Calculated properties

Task: estimate the GW (G₀W₀@PBE) result for h-BN (P63/mmc).
Answer: calculated band gap E_g 5.11 eV
In experiments on it, the band gap is 5.9 eV (hexagonal).

Task: estimate the DFT-PBEsol result for an isolated sheet of GeGaSbTe4.
Answer: calculated band gap E_g 0.00 eV

Q: What does HSE06@PBE give for ZnInPS (R3m, rhombohedral)?
A: The calculated band gap E_g is 1.55 eV.

Task: estimate the DFT (LDA) result for Ruddlesden–Popper Ca3Mn2O7 (Cmc21, orthorhombic) (uniaxially strained by +3% along [001]).
Answer: calculated band gap E_g 0.37 eV
As measured, unstrained Ca3Mn2O7 (Cmc21) has a band gap of 1.29 eV (polycrystal, 295 K, diffuse reflectance).

Task: estimate the DFT-PBE result for Be4Se3S (P-43m) (-1% biaxial strain in the (111) plane).
Answer: calculated band gap E_g 2.52 eV

Q: What does DFT-PBEsol give for NbTi3O8 (Pmm2) (+4.5% biaxial strain in the (100) plane)?
A: The calculated band gap E_g is 0.00 eV.

Q: What does DFT (LDA) give for VBrCl (Cm, monoclinic) (under 1 GPa)?
A: The calculated band gap E_g is 0.83 eV.

Task: estimate the DFT-PBE result for CdZnSe2 (R3m, rhombohedral) (ε_biax = +2% in the (0001) plane).
Answer: calculated band gap E_g 0.84 eV
Experimentally, unstrained CdZnSe2 (alloy, F-43m) has a band gap of 2.1 eV (experimental value quoted from Adachi's 2009 compilation).